Simulation summary

- W2Mo2Ni in P1, -0.75% biaxial strain in the (001) plane: EAM (force field) cell volume per atom 15.1 Å³ per atom
- monoclinic C2H9N4O4As in Cc, lattice fixed to that of C2H9N4O4P: RS-DDH calculated direct band gap 8.298 eV
- triclinic C12H4P2Se2 in P-1, 4 GPa: HSEsol calculated bandgap 0.88 eV
- Mg3MoN4 in Pmn21, +0.75% biaxial strain in the (010) plane: DFT-HSE06 maximum distance from Mo to its first-shell neighbors 1.861 Å, out-of-plane strain ε⊥ for the (010) orientation -0.651 %
- rocksaline MgMoN2, -0.5% [11-20] uniaxial strain: DFT-PBEsol calculated direct band gap 1.623 eV
- InAl3As2Sb2 in P3m1: PET-MAD-S 1.6 (machine-learned potential) cell volume per atom 27.4 Å³ per atom
- AsO2 in Pmna, at 6 GPa: r2SCAN+D3(BJ) electronic DOS in a window of about ±0.4 eV centered on the Fermi energy 0.016 states/eV per atom
- hexagonal Be3N2 in P63/mmc, (0001) biaxial strain, ε = -1.5%: rMS-RPBEl directionally averaged hole effective mass (harmonic mean) 0.777 m0, energy relative to the unstrained structure 6.053 meV/atom, average in-plane normal stress (+ tensile, − compressive) -9.069 GPa
- trigonal ordered Ga0.875Al0.125Te in P3m1: r2SCAN+D3(BJ) ρ_calc 5.222 g/cm^3, mean NN distance 2.551 Å, lattice constant a 4.071 Å, c-axis lattice parameter 34.03 Å, average Te-site bond length (3 nearest neighbors) 2.665 Å
- tetragonal ordered CuGa0.2Al0.8 in P4/mmm: DFT-r2SCAN cell volume per atom 13.1 Å³ per atom
- SbBN2 in P21/m: rev-vdW-DF2 (remark: doubtful) electronic DOS in a window of about ±0.2 eV centered on the Fermi energy 0.100 states/eV per atom
- monoclinic Al3BNP3 in Cm: DFT-r2SCAN cell volume per atom 15.6 Å³ per atom
- tetragonal PbSnMgSe3 in I4mm: DFT-r2SCAN ρ_calc 6.136 g/cm^3, mean NN distance 2.738 Å, lattice constant a 4.226 Å, c-axis lattice parameter 17.79 Å, average Mg-site bond length (2 nearest neighbors) 2.658 Å
- scheelite-type YVO4, (100) biaxial strain, ε = -2.4%: PET-OMat-S (machine-learned potential) cell volume per atom 11.9 Å³ per atom; vs experiment: unstrained YVO4 (I41/amd): volume = 13.28 Å³/atom (diffraction)
- In2GaAlP4 in R3m, on the lattice of In2GaAlAs4: DFT (LDA) calculated direct band gap 0.344 eV
- CdHg2Zn2Te5 in R3m: Stillinger-Weber (force field) K0 47 GPa
- hexagonal V4AuAlB2 in P-6m2: OFR2 electronic DOS in a window of about ±0.2 eV centered on the Fermi energy 0.459 states/eV per atom
- tetragonal Hf2CoIn in P4/mmm: WC net magnetization 0.24 μB/atom
- tetragonal YZr4TiGe4 in P4/m: SevenNet-l3i5 (machine-learned potential) Hill shear modulus 46.09 GPa, modulus of elasticity (Hill average) 122.6 GPa, C11 184.5 GPa, C12 88.02 GPa, C13 93.90 GPa, C33 160.7 GPa
- FePt2Ga in I4/mmm, +1% uniaxial strain along [001]: PET-OMat-S (machine-learned potential) energy relative to the unstrained structure 0.694 meV/atom, uniaxial tensile stress (negative in compression) 1.583 GPa
- monoclinic Ga2Ti2O7 in C2/m: DFT-r2SCAN electron band mass 1.36 m0
- hexagonal ZrRuSi in P-62m: LAK electronic DOS in a window of about ±0.2 eV centered on the Fermi energy 0.422 states/eV per atom
- orthorhombic CH2ClI in Pna21, +1% biaxial strain parallel to (001), zero out-of-plane strain: HSE06+D3(BJ) calculated direct band gap 4.730 eV, directionally averaged hole effective mass (harmonic mean) 2.656 m0
- orthorhombic KAg2PSe4 in I222: DFT-r2SCAN directionally averaged hole effective mass (harmonic mean) 0.371 m0
- tetragonal Fe2Ni9Pb in P4/mmm: DFT-PBEsol formation energy from the elements 0.01 eV atom⁻¹
- monoclinic Cu2HgSiSeTe3 in Cm: MACE-MPA-0 (machine-learned potential) cell volume per atom 27.7 Å³ per atom
- rhombohedral LuBiC3N6 in R3, (0001) biaxial strain, ε = -1%: LAK (remark: doubtful) directionally averaged hole effective mass (harmonic mean) 1.994 m0
- ThNI, freestanding sheet: DFT-HSE06 calculated bandgap 3.81 eV
- rhombohedral Sc3InO6 in R3: SevenNet-l3i5 (machine-learned potential) (remark: without LO-TO splitting) highest Γ-point phonon frequency 604 cm^-1
- rhombohedral Co3Al2Se6 in R3: DFT-PBEsol electronic DOS in a window of about ±0.4 eV centered on the Fermi energy 0.709 states/eV per atom, electron spin polarization in an energy window around EF -17.06 %, largest on-site spin moment 1.258 μB
- monoclinic PdTe5 in C2/m: PET-MAD-S 1.6 (machine-learned potential) (remark: doubtful: it relaxed to a cell whose proportions differ from the given one's by over 8%) cell volume per atom 30.1 Å³ per atom
- tetragonal WMn2Zn in P4/mmm: DFT (LDA) electronic DOS in a window of about ±0.2 eV centered on the Fermi energy 0.979 states/eV per atom, average Fermi velocity 1.673 10⁵ m/s, electron spin polarization in an energy window around EF -70.06 %, largest on-site spin moment 0.927 μB